NaCuHfSe3 (P21/m): theory against experiment

Band gap: calculated: DFT-r2SCAN 0.49 eV | experiment: 1.3 eV (powder, diffuse reflectance)